ordered Hf0.5Zr0.5S2 in I-4m2 by r2SCAN meta-GGA → bulk modulus K 59 GPa
Se5S in P1, +2% axial strain along [001] at fixed cross-section by rev-vdW-DF2 → electron effective mass m* 0.15 mₑ
Al3AsSb2 in P-4m2, [001] axis strained uniaxially by +0.75% by GGA-PBE → electron effective mass m* 0.11 mₑ
yttrium gallium phosphide (YGaP2) in P3m1 by GW (G0W0 from PBE) → calculated energy band gap 1.28 eV
PdNi3Ge4 in Pm, +3% uniaxial strain along [010], other dimensions held by SevenNet-0 (machine-learned potential) → ΔE vs. the undeformed cell 5.720 meV per atom, uniaxial normal stress (compression negative) 4.197 GPa
bismuth aluminum oxide (BiAl3O6) in R3 by revPBE (remark: doubtful: it includes the strain energy of another functional's geometry) → E_form -2.28 eV atom⁻¹
iron gold oxide (Fe3Au3O8) in R32 by PET-OMat-S (machine-learned potential) (remark: without LO-TO splitting) → maximum zone-center phonon frequency (no LO-TO splitting) 608 1/cm
WMo3N4 in Fdd2 by r2SCAN meta-GGA → calculated density 10.91 g/cm^3, average nearest-neighbor distance ⟨d_NN⟩ 2.151 Å, cell length a 9.903 Å, lattice parameter b 11.35 Å, unit-cell parameter c 5.714 Å
CuInSTe in I212121, sheared by +3.6% between the [100] and [010] axes by GGA-PBE → average nearest-neighbor distance ⟨d_NN⟩ 2.469 Å, min. Te–1NN distance 2.629 Å, longest Te bond length in the first coordination shell 2.810 Å
HfZr3O8 in Pmm2, +3% biaxial strain in the (010) plane, other dimensions held by PET-OMat-S (machine-learned potential) → ΔE vs. the undeformed cell 20.66 meV per atom, mean in-plane stress σ_∥ (positive = tensile) 8.470 GPa
hafnium niobium carbide (Hf3NbC4) in Pm-3m by WC → average DOS within approximately ±0.2 eV of the Fermi level 0.204 states/eV per atom
Tb-Fe-Co-Tl compound Tb2Fe8Co6Tl3 in R-3m by GGA-PBE → V/N 15.4 Å³/atom
sodium vanadium iron oxide (Na4VFe3O8) in C2/m by PBE+U → total magnetic moment per atom 0.81 Bohr magnetons per atom
ZrCoAs in F-43m by SevenNet-0 (machine-learned potential) → frequency of the lowest Γ-point optical mode (negative values denote imaginary frequencies) 150.1 1/cm
Ca2SbPSe6 in Fm-3m by SevenNet-0 (machine-learned potential) → V/N 27.0 Å³/atom
ordered AlTe0.5Se0.5 in P4/mmm, lattice parameters set to In2TeSe values by r2SCAN meta-GGA → average nearest-neighbor distance ⟨d_NN⟩ 3.169 Å, ⟨d_NN⟩ (Al site, 13-fold coordination) 3.391 Å
1T-zirconium(IV) telluride by rVV10 → E_form -0.84 eV atom⁻¹ [lab value: formation enthalpy = -294.1 kJ/mol, or -1.016 eV/atom (powder, 298.15 K, fluorine combustion calorimetry)]
Mo3ReS5Se3 in P3m1, ε_biax = +0.8% in the (0001) plane by PBE+D3(BJ) → V/N 18.4 Å³/atom
Mg2SiO4 (dimagnesium silicate) in P-3m1 by MACE-MPA-0 (machine-learned potential) → E_form -2.64 eV atom⁻¹ [lab value: Mg2SiO4 (Pnma): formation enthalpy = -2174 kJ/mol (298 K)]
galena (PbS) in Fm-3m, +1.2% shear strain between [001] and [110] by GGA-PBE → average nearest-neighbor distance ⟨d_NN⟩ 3.004 Å, min. Pb–1NN distance 3.004 Å, longest Pb bond length in the first coordination shell 3.004 Å
hexagonal close-packed osmium by r2SCAN meta-GGA → V/N 14.0 Å³/atom [lab value: volume = 13.99 Å³/atom (diffraction)]
Ti4Co7Ge3Si3 in R3m by DFT-LDA (remark: doubtful: the average over energy may be far from the value at the Fermi level itself, and can even change the other way) → average DOS within approximately ±0.4 eV of the Fermi level 0.746 states/eV per atom
TiSiO4 (titanium orthosilicate) in I41md, lattice parameters set to GeSiO4 values by GGA-PBEsol → calculated lowest direct bandgap 1.559 eV
β-SnSe in Cmcm by HSE06@PBE → calculated lowest direct bandgap 0.645 eV [lab value: SnSe (orthorhombic layered Pmcn, Pnma): smallest direct gap = 1.05 eV (300 K, polarised white-light reflection/transmission)]